Sc2GaAlO6 (P-6m2, No. 187), uniaxial strain ∥ [0001]: +0.8% / PBEsol / a 3.247 Å / unit cell dimension c 11.70 Å / ρ_calc 4.394 g/cc / mean NN distance 1.943 Å / shortest Ga–neighbor distance in the first coordination shell 1.874 Å / longest Ga bond length in the first coordination shell 1.979 Å
Cd2SiGeAs4 (I-4) / r2SCAN / a 5.953 Å / unit cell dimension c 11.13 Å / ρ_calc 5.266 g/cc / mean NN distance 2.447 Å
LiC (Immm, No. 71), uniaxial strain ∥ [001]: +3% / PBE / a 3.610 Å / lattice constant b 4.834 Å / unit cell dimension c 5.547 Å / ρ_calc 1.300 g/cc / mean NN distance 1.739 Å / shortest Li–neighbor distance in the first coordination shell 2.220 Å [lab value: LiC (Immm): a = 3.652, b = 4.831, c = 5.434 Å (diffraction, on the paper's own axes); unstrained LiC (orthorhombic, Immm): density 1.3 g/cm³]
Gd6Os7Al16 (Fm-3m) / PBE+U / a 12.71 Å
TaNbP2 (C2, No. 5), -0.5% isotropic strain within the (010) plane / PBE / a 4.704 Å / lattice constant b 11.46 Å / unit cell dimension c 7.433 Å / ρ_calc 8.794 g/cc / mean NN distance 2.534 Å / shortest Nb–neighbor distance in the first coordination shell 2.533 Å
TaNb2VO10 (Pm, No. 6), uniaxial strain ∥ [010]: +1% / r2SCAN / a 3.947 Å / lattice constant b 3.808 Å / unit cell dimension c 12.61 Å / ρ_calc 5.062 g/cc / mean NN distance 1.827 Å / shortest V–neighbor distance in the first coordination shell 1.600 Å
Sm3MnGaS7 (P63, No. 173) / PBE / a 9.883 Å / unit cell dimension c 6.163 Å [lab value: a = 9.8, c = 6.07 Å]
TiMoS2Se2 (P3m1, No. 156) / rVV10 / a 3.363 Å / unit cell dimension c 12.57 Å / ρ_calc 4.935 g/cc / mean NN distance 2.489 Å / shortest S–neighbor distance in the first coordination shell 2.419 Å / longest S bond length in the first coordination shell 2.459 Å
FeCo7 (P-6m2, No. 187), +1.6% isotropic strain within the (0001) plane / PBEsol / a 4.989 Å / unit cell dimension c 3.957 Å / ρ_calc 9.120 g/cc / mean NN distance 2.446 Å / shortest Fe–neighbor distance in the first coordination shell 2.451 Å / longest Fe bond length in the first coordination shell 2.494 Å
Ga4Se3S (P3m1), -2% biaxial strain in the (0001) plane / PBE+D3(BJ) / a 3.663 Å / unit cell dimension c 15.92 Å / ρ_calc 4.916 g/cc / mean NN distance 2.430 Å / shortest S–neighbor distance in the first coordination shell 2.372 Å / longest S bond length in the first coordination shell 2.372 Å
SnSiO4 (Cmmm, No. 65), +1.5% isotropic strain within the (001) plane / PBE / a 6.423 Å / lattice constant b 6.603 Å / unit cell dimension c 2.951 Å / ρ_calc 5.593 g/cc / mean NN distance 1.868 Å / shortest Sn–neighbor distance in the first coordination shell 2.038 Å
PtFeSn2O6 (Cmmm) / PBE+U / a 7.540 Å / lattice constant b 10.30 Å / unit cell dimension c 3.265 Å